FeBiO3 (Pm-3m) was studied in DFT (r2SCAN), where its volume equals 11.6 Å³ per atom. Measurements on FeBiO3 (R3c) find a volume of 12.46 Å³/atom (298 K, diffraction).

titania (P3$_{1}$21) was studied in DFT (PBEsol), where its volume equals 19.6 Å³ per atom. In the lab, TiO2 (P42/mnm) shows a volume of 10.38 Å³/atom (diffraction).

lutetium nickel borocarbide (I4/mmm) (at 6 gigapascals) was studied in MACE-MPA-0 (machine-learned potential), where its volume equals 10.2 Å³ per atom.

Within DFT (PBEsol), zirconium molybdenum nitride (ZrMoN$_{2}$) (R$\bar{3}$m) (biaxial ε$_{∥}$ = -0.75%, (0001) plane) is found to have a volume of 10.7 Å³ per atom.

berthierite (FeSb$_{2}$S$_{4}$) (Pnma) (biaxial ε$_{∥}$ = +1.2%, (001) plane) was studied in DFT (PBEsol), where its volume equals 19.1 Å³ per atom. In experiments on unstrained FeSb2S4 (Pnma), the volume is 21.77 Å³/atom (diffraction).

strontium titanium niobium oxide (Sr$_{2}$TiNbO$_{6}$) (P4/mmm) was studied in PET-OMat-S (machine-learned potential), where its volume equals 13.0 Å³ per atom.

intermetallic Au$_{4}$Li (R$\bar{3}$m) was studied in DFT (PBE), where its volume equals 17.2 Å³ per atom.

titanium niobium oxide (TiNbO$_{4}$) (I$\bar{4}$m2) (at 5 gigapascals) was studied in MACE-MPA-0 (machine-learned potential), where its volume equals 12.1 Å³ per atom.

Within rev-vdW-DF2, β-molybdenum ditelluride (uniaxial strain ∥ [010]: -0.5%) is found to have a volume of 25.5 Å³ per atom. Experiment gives unstrained MoTe2 (P63/mmc) a volume of 24.96 Å³/atom (diffraction).

wurtzite cadmium selenide (P6$_{3}$mc) was studied in PET-OMAD-S (machine-learned potential), where its volume equals 28.2 Å³ per atom. Experiment gives it a volume of 28.05 Å³/atom (diffraction).

Within DFT (PBEsol), ordered Sc$_{0.5}$Al$_{0.5}$N (Cm) is found to have a volume of 9.8 Å³ per atom.

Within PBE+U, hafnium germanate (Cmmm) is found to have a volume of 11.3 Å³ per atom. As measured, HfGeO4 (I41/a) has a volume of 10.34 Å³/atom (diffraction).

ordered Sr$_{0.5}$Ca$_{0.5}$O (P$\bar{6}$m2) was studied in r2SCAN+D3(BJ), where its volume equals 15.2 Å³ per atom.

TiSSe (P$\bar{3}$m1) (at 2 gigapascals) was studied in rev-vdW-DF2, where its volume equals 19.1 Å³ per atom.

Within DFT (PBE), intermetallic MoCd$_{3}$ (Pm$\bar{3}$m) is found to have a volume of 19.2 Å³ per atom.

Within MACE-MPA-0 (machine-learned potential), intermetallic PtCu$_{4}$ (Immm) (biaxial ε$_{∥}$ = +2.4%, (001) plane) is found to have a volume of 13.2 Å³ per atom.

Within DFT (PBE), ordered Ta$_{0.5}$Nb$_{0.5}$As$_{0.5}$P$_{0.5}$ (Imm2) (at 7.5 gigapascals) is found to have a volume of 16.2 Å³ per atom.

Within DFT (r2SCAN), ordered Na$_{0.5}$Li$_{0.5}$BaPdH$_{3}$ (P$\bar{3}$m1) is found to have a volume of 15.5 Å³ per atom.

3R-calcium digermanide (R$\bar{3}$m) was studied in MACE-MPA-0 (machine-learned potential), where its volume equals 24.0 Å³ per atom.

yttrium niobate (P2$_{1}$/c) (uniaxial strain ∥ [001]: +2.4%) was studied in PET-OMAD-S (machine-learned potential), where its volume equals 13.1 Å³ per atom. In the lab, unstrained YNbO4 (C2/c) shows a volume of 12.36 Å³/atom (diffraction).

Within PET-OMat-S+D3(BJ) (machine-learned potential), manganese monosulfide (Cmc2$_{1}$) (remark: doubtful) is found to have a volume of 21.6 Å³ per atom. In the lab, MnS (F-43m) shows a volume of 21.95 Å³/atom (diffraction).

W2S3Se (Cm) (at 4 GPa) was studied in PET-OMat-S+D3(BJ) (machine-learned potential), where its volume equals 17.1 Å³ per atom.

Within PBE+D3(BJ), ordered K$_{0.5}$Li$_{0.5}$AuS (Amm2) (biaxial ε$_{∥}$ = +0.8%, (001) plane) is found to have a volume of 23.7 Å³ per atom.

CuAu-I-type GaSb$_{0.5}$As$_{0.5}$ was studied in DFT (PBEsol), where its volume equals 25.7 Å³ per atom.

gallium titanium oxide (Ga$_{2}$TiO$_{5}$) (C2/c) was studied in optB88-vdW, where its volume equals 10.5 Å³ per atom.

Within SevenNet-l3i5 (machine-learned potential), intermetallic CoIr$_{2}$NiAl$_{4}$ (I4mm) (remark: doubtful: it relaxed to a cell whose proportions differ from the given one's by over 8%) is found to have a volume of 13.0 Å³ per atom.

Within DFT (PBEsol), AuZn3 (Pm-3m) is found to have a volume of 14.6 Å³ per atom. Experiment gives AuZn3 (Pm-3n) a volume of 15.43 Å³/atom (diffraction).

indium gallium nitride (InGa$_{2}$N$_{3}$) (Cm) (biaxial ε$_{∥}$ = -1%, (001) plane) was studied in PET-OMAD-S (machine-learned potential), where its volume equals 12.6 Å³ per atom.

AgBePt₂ (Fm3̄m, cubic) was studied in optB88-vdW, where its volume equals 14.6 Å³ per atom.

Within PET-OMAD-S (machine-learned potential), NaSn2As2 (R-3m) (+2.4% uniaxial strain along [1-100]) is found to have a volume of 25.8 Å³ per atom. As measured, unstrained NaSn2As2 (R-3m) has a volume of 25.55 Å³/atom (diffraction).

perovskite potassium trifluorozincate (uniaxial strain ∥ [001]: -2.25%) was studied in DFT (r2SCAN), where its volume equals 13.2 Å³ per atom. When unstrained KZnF3 (Pm-3m) is measured, the volume is 13.29 Å³/atom (diffraction).

Within PET-OMAD-S (machine-learned potential), pseudobrookite-type magnesium dititanate is found to have a volume of 11.3 Å³ per atom. Experiment gives it a volume of 11.37 Å³/atom (diffraction).